| compound | space group | system | method | remark | computed band-gap energy [eV] | measured |
|---|---|---|---|---|---|---|
| Ti$_{2}$PtS$_{6}$ | C2/m, no. 12 | at 6 GPa | r2SCAN+D3(BJ) | doubtful: the gap is so narrow that the bands may be crossed or inverted | 0.10 | - |
| CoCu$_{2}$Al$_{3}$ | P4/mmm, no. 123 | - | optB88-vdW | - | 0.00 | - |
| Mg$_{3}$SnSi$_{2}$O$_{8}$ | C2/m, no. 12 | +2% biaxial strain in the (100) plane, other dimensions held | PBEsol+D3 | - | 2.29 | - |
| CrV$_{2}$MoO$_{6}$ | R3, no. 146 | -2.4% biaxial strain in the (0001) plane, other dimensions held | DFT-PBEsol | - | 0.00 | - |
| K3AlF6 | R-3 | - | GW (G₀W₀@PBE) | - | 10.39 | - |
| MoWPt$_{4}$Si$_{6}$ | Pm, no. 6 | -3% biaxial strain in the (001) plane | optB88-vdW | - | 0.00 | - |
| orthorhombic BaSi2 | Pnma | - | GW (G₀W₀@r2SCAN) | - | 1.43 | band gap 1.3 eV |
| Ti$_{3}$NP | I4/mcm, no. 140 | - | DFT-HSE06 | - | 0.00 | - |
| Pt$_{3}$Cu$_{3}$Al$_{2}$ | Pmmm, no. 47 | - | DFT-r2SCAN | - | 0.00 | - |
| Y$_{2}$Cu$_{2}$Se | P$\bar{6}$m2, no. 187 | on the lattice of Y2Cu2Te | DFT-PBEsol | - | 0.00 | - |
| PtAg6 | I4/mmm | - | DFT-r2SCAN | - | 0.00 | - |
| CClN | I4mm | at 2 GPa | DD-PBE0 | - | 8.59 | - |
| Cs$_{3}$RbNa$_{2}$BiAs | P3m1, no. 156 | - | DFT-HSE06 | - | 0.55 | - |
| Mn$_{2}$FePd$_{9}$ | P$\bar{3}$m1, no. 164 | - | rVV10 | - | 0.00 | - |
| high-temperature hexagonal barium aluminate | - | -1.2% biaxial strain in the (0001) plane | DFT-HSE06 | - | 5.72 | BaAl2O4 (P63): optical gap 6.5 eV (roughly, at 10 K, by ultraviolet excitation spectroscopy, on a powder) |
| Pt$_{5}$Cu$_{2}$Al$_{7}$ | Cmmm, no. 65 | - | BEEF-vdW | - | 0.00 | - |
| Au$_{2}$SnBi | Cm, no. 8 | - | optPBE-vdW | - | 0.00 | - |
| In$_{2}$Si$_{2}$O$_{7}$ (indium disilicate) | P2$_{1}$/m, no. 11 | +0.75% uniaxial strain along [100] | DFT-PBEsol | - | 2.26 | - |
| Pd$_{7}$AuIn$_{4}$ | P$\bar{6}$m2, no. 187 | on the lattice of Ni7AuIn4 | DFT-PBEsol | - | 0.00 | - |
| BaZrO$_{3}$ (barium zirconate) | P2$_{1}$/m, no. 11 | - | DFT-r2SCAN | - | 4.07 | BaZrO3 (Pm-3m): band gap 4.93 eV (powder, diffuse reflectance) |
| NbAs (niobium arsenide) | Pnma, no. 62 | - | DFT-HSE06 | - | 0.00 | NbAs (I41md): band gap 0 eV (a metal, no gap) |
| C$_{2}$H$_{6}$Cd | P2$_{1}$/c, no. 14 | - | rVV10 | - | 3.45 | - |
| MgCu$_{2}$F$_{12}$ | P$\bar{4}$m2, no. 115 | at 1 GPa | PBE0 | - | 2.29 | - |
| TiSiO$_{4}$ (titanium orthosilicate) | Cmmm, no. 65 | - | QSGW | - | 3.96 | - |
| rock-salt neptunium monosulfide | - | - | DFT-HSE06 | - | 0.00 | - |
| TaSbO$_{5}$ | Pmc2$_{1}$, no. 26 | - | DFT-PBEsol | - | 0.17 | - |
| NiIr$_{5}$ | Cmmm, no. 65 | +1% biaxial strain in the (001) plane | SCAN+rVV10 | - | 0.00 | - |
| Pt4PdFe7 | P-1 | - | PBEsol+DMFT | - | 0.00 | - |
| Cu$_{2}$ZnSnS$_{4}$ (CZTS) | I$\bar{4}$, no. 82 | +1.6% biaxial strain in the (110) plane | DFT-PBEsol | doubtful: the gap is so narrow that the bands may be crossed or inverted | 0.08 | - |
| TiNb$_{4}$ | C2/m, no. 12 | -0.8% uniaxial strain along [100] | TASK | - | 0.00 | - |
| Ta$_{2}$MoOs | Fm$\bar{3}$m, no. 225 | - | rSCAN | - | 0.00 | - |
| C$_{7}$H$_{4}$Br$_{2}$O | P2$_{1}$/m, no. 11 | +3% biaxial strain in the (010) plane | DD-RSH-CAM | - | 4.23 | - |